DFT results

MACE-MPA-0 (machine-learned potential) predicts that Co2PI (R-3m) has a softest optical mode frequency at q = 0 (negative if unstable) of 66.40 1/cm.

DFT-PBEsol gives Al3P2As (P3m1) (-2.4% biaxial strain in the (0001) plane, other dimensions held) a softest optical mode frequency at q = 0 (negative if unstable) of 69.19 1/cm and an average high-frequency dielectric constant of 8.623.

MACE-MPA-0 (machine-learned potential) gives an atomically thin sheet of zirconium diselenide (ZrSe2) (-2.4% uniaxial strain along a shortest lattice vector) a softest optical mode frequency at q = 0 (negative if unstable) of 122.6 1/cm.

r2SCAN+D3(BJ) predicts that CaMg2Bi2 (P-3m1) (-1.5% uniaxial strain along [0001]) has a cell volume per atom of 29.3 Å3/atom. Experiment gives unstrained CaMg2Bi2 (P-3m1) a volume of 29.57 Å³/atom (173 K, diffraction).

PET-OMAD-S (machine-learned potential) gives aluminum (Al) (Fm-3m) a bulk modulus B_0 of 82 GPa. When it is measured, the bulk modulus is 70 GPa (typical value).

SCAN predicts that HfMoN2 (P6_3/mmc) (at 4 GPa) has a mean density of states in a window of roughly ±0.2 eV centred on E_F of 0.503 states/eV per atom.

PET-MAD-S 1.6 (machine-learned potential) gives Cu2O (Pn-3m) (+3% uniaxial strain along [111], other dimensions held) a ΔE vs. the undeformed cell of 4.861 meV atom⁻¹ and a uniaxial normal stress (compression negative) of 4.021 GPa.

WC predicts that SrSc2TiO6 (R32) has a theoretical E_g^dir of 2.361 eV.

DFT-PBEsol gives Lu2CoRu5B4 (Cmmm) a longest Co bond length in the first coordination shell of 2.099 angstrom.

DFT-PBEsol gives ordered Si0.5Ge0.5 (P-6m2) a theoretical energy gap of 0.26 eV. When Si0.5Ge0.5 (alloy, amorphous) is measured, the optical gap is 1.45 eV (film, hydrogenated a-Si,Ge:H, about 50 at.% Ge, glow discharge, Tauc plot).

DFT-PBE predicts that PtAuRuAl (Pmmm) (at 9 GPa) has a mean density of states in a window of roughly ±0.2 eV centred on E_F of 0.820 states/eV per atom and a Fermi-surface average of v_F of 3.866 10⁵ m/s.

DFT (LDA) gives VW2MoS8 (P3m1) a magnetic moment of 0.00 Bohr magnetons per atom.

DFT-PBE predicts that VNbO4 (Pmmm) has an E_f of -2.47 eV/atom.

BLYP predicts that GaAlP2 (P3m1) (+1.6% uniaxial strain along [0001]) has a cell volume per atom of 22.4 Å3/atom.

DFT-PBEsol gives NiRhCuAl (F-43m) a Fermi-surface average of v_F of 3.275 10⁵ m/s.

DFT (LDA) gives FeMo2 (P-3m1) (P-3m1 order with 50% unlike pairs) a mean density of states in a window of roughly ±0.4 eV centred on E_F of 0.886 states/eV per atom, a degree of spin polarisation around E_F of 12.24 % and a largest atomic spin magnetic moment of 2.134 μ_B.